DFT results

| Formula | Space group | Case | Functional | Remark | Result | experiment |
|---|---|---|---|---|---|---|
| MnBi2AlO6 | R3 | - | DFT (r2SCAN) | without LO-TO splitting | highest phonon wavenumber at q = 0 (without LO–TO splitting) 687 cm^-1 | - |
| MnIr3Al2 | P-3m1 | at 20 GPa | PBEsol+SOC | - | magnetization M 0.66 μ_B/atom | - |
| Nb6MnMg | Pm-3 | - | DFT (LDA) | doubtful | density of states within about 0.2 eV of the Fermi energy 0.682 states/eV per atom | - |
| Co2Ag3Ir3 | Amm2 | at the lattice parameters of Co2Ag3Cu3 | DFT-PBEsol | - | calculated band gap Eg 0.00 eV | - |
| SnTi3Se6Te2 | P3m1 | under 4.5 GPa | vdW-DF-cx | - | calculated band gap Eg 0.00 eV | - |
| Na4SnP2 | R-3m | - | DFT (r2SCAN) | - | average volume per atom 25.9 Å3/atom | - |
| Ba2In7Sn | P-4m2 | - | BLYP | - | density of states within about 0.2 eV of the Fermi energy 0.296 states/eV per atom | - |
| Ti5Cu3Ru2 | P3m1 | - | DFT-PBEsol | - | average volume per atom 14.5 Å3/atom | - |
| LuPO4 (lutetium orthophosphate) | I41/a | - | PET-OMat-S (machine-learned potential) | - | average volume per atom 10.5 Å3/atom | LuPO4 (I41/amd): volume 11.40 Å³/atom (diffraction) |
| AgAu2InBi2 | P-4m2 | - | DFT-PBEsol | - | density of states within about 0.2 eV of the Fermi energy 0.399 states/eV per atom | - |
| SeO4 | C2/c | - | PET-OMat-S+D3(BJ) (machine-learned potential) | not the ground state | average volume per atom 16.0 Å3/atom | - |
| Rb2InH5 | P4/mmm | on the lattice of K2InH5 | DFT (r2SCAN) | - | bulk elastic modulus 26 GPa | - |
| Mn5Si3 | P63/mcm | (0001) plane strained biaxially by -1% | DFT (r2SCAN) | - | average volume per atom 10.8 Å3/atom | unstrained Mn5Si3 (P63/mcm): volume 12.38 Å³/atom (diffraction) |
| SnCdZnSe3 | Imm2 | - | DFT-PBEsol | - | ρ 5.145 g/cm3; mean distance to the closest neighbouring atom 2.594 Å; unit-cell parameter a 4.210 Å; cell length b 4.235 Å; c-axis length 19.31 Å; mean bond length between the Sn site and its 4 nearest neighbours 2.877 Å | - |
| ordered Hf0.5Zr0.5SeTe | P-3m1 | (0001) plane strained biaxially by +1% | vdW-DF-cx | - | density of states within about 0.4 eV of the Fermi energy 0.226 states/eV per atom | - |
| Nb4AlGeC2 | P-6m2 | - | HSEsol | - | lowest zone-center optical phonon frequency (negative if imaginary) 97.21 cm^-1 | - |
| ordered MgS0.6Se0.4 | Immm | - | DFT-PBEsol | without LO-TO splitting | highest phonon wavenumber at q = 0 (without LO–TO splitting) 333 cm^-1 | - |
| Fe7Al | I4/mmm | (001) plane strained biaxially by +3.6% | DFT-PBEsol | - | average volume per atom 11.4 Å3/atom | - |
| Rb3AsS4 (rubidium tetrathioarsenate) | I-43m | - | hybrid DFT (HSE06) | - | unit-cell parameter a 8.053 Å; ρ 2.923 g/cm3; mean distance to the closest neighbouring atom 2.598 Å | - |
| Ti6MoCo5 | Immm | - | SevenNet-0 (machine-learned potential) | - | average volume per atom 13.6 Å3/atom | - |
| Hf5Cd4Al | P4/mmm | - | DFT (r2SCAN) | - | ΔEf -0.08 eV/atom | - |
| NbRu | Pm-3m | on the lattice of VRu | DFT (r2SCAN) | doubtful | elastic stiffness constant C11 383.9 GPa | - |
| AgSnBi | I4mm | - | DFT (LDA) | - | elastic stiffness constant C33 78.05 GPa; elastic stiffness constant C44 9.26 GPa; νH 0.429 | - |
| CrS2 | Fd-3m | - | DFT (LDA) | doubtful: it includes the strain energy of another functional's geometry | energy relative to the 1T phase 31.84 meV per atom | - |